MgZrAuPd in F-43m by r2SCAN+SOC -> calculated band gap 0.00 eV
SnGe2Si3N8 in R-3m by GGA-PBEsol -> mean electron effective mass 0.27 electron masses
NaCuC2 in P4/mmm, under biaxial strain of -1% in the (110) plane by PET-OMAD-S (machine-learned potential) -> energy relative to the unstrained cell 2.725 meV/atom, mean in-plane stress, positive in tension -2.654 GPa
Cu2InScO4 in C2/m by r²SCAN -> density 5.464 g/cm³, mean distance to the nearest neighbour 1.911 Å, lattice constant a 11.66 Å, lattice constant b 3.267 Å, lattice constant c 5.678 Å, β of the conventional cell 99.51 °
MnP-type PdSi in Pnma, -1.2% biaxial strain in the (100) plane by GGA-PBEsol -> density of states within about 0.2 eV of the Fermi level 0.278 states/eV per atom, mean in-plane stress, positive in tension -3.041 GPa
Mg2LaHgP3 in P63/mmc by LDA -> calculated band gap 0.00 eV
In4BP4Sb in R3m, at a pressure of 3 GPa by r2SCAN+SOC -> volume 23.7 Å³ per atom
K2GeMoN4 in I-4 by GGA-PBEsol -> bulk modulus 67 GPa
LaCo in Cmcm by HSE -> calculated band gap 0.00 eV
AgScO2 in R-3m by r²SCAN -> density of states within about 0.2 eV of the Fermi level 0.848 states/eV per atom, mean Fermi velocity 1.941 10⁵ m/s
Lu3InC6N12 in R3 by r²SCAN (remark: doubtful: two programs disagree under PBEsol) -> mean electron effective mass 1.91 electron masses
PSeCl in P3m1 by MS0 -> mean electron effective mass 0.31 electron masses
Fe3Cu4Ga in P4/mmm by SevenNet-0 (machine-learned potential) -> lowest optical phonon at the zone centre (negative if imaginary) 106.4 cm⁻¹
HfZrSnSe6 in R3 by rVV10 (remark: without LO-TO splitting) -> highest zone-center phonon frequency 220 cm⁻¹
V4GaGeC2 in P-6m2 by r²SCAN -> volume 11.8 Å³ per atom
CaZn3O4 in Amm2 by GGA-PBEsol -> mean electron effective mass 0.23 electron masses
C2HgN2 in I-42d, at 1 GPa by r2SCAN+D3(BJ) -> volume 18.6 Å³ per atom [experimental value: C2HgN2 (I-42d) at ambient pressure: volume = 20.90 Å³/atom (diffraction)]
PdB in Cmcm by HSE -> calculated band gap 0.00 eV
LaNiBi in F-43m by MACE-MPA-0 (machine-learned potential) -> volume 25.3 Å³ per atom
BaSrNb2O6 in Fm-3m, at 5 GPa by PET-OMat-S (machine-learned potential) (remark: without LO-TO splitting) -> highest zone-center phonon frequency 776 cm⁻¹
lithium zinc arsenide in R-3m by rVV10 -> mean electron effective mass 0.05 electron masses
PtPd2 in P-3m1, +2% biaxial strain in the (0001) plane by r²SCAN -> volume 15.3 Å³ per atom
BaMgPd2Zn2 in P-3m1 by LDA -> volume 20.1 Å³ per atom
SnSi2O6 in Ima2 by HISS (remark: without LO-TO splitting) -> highest zone-center phonon frequency 1191 cm⁻¹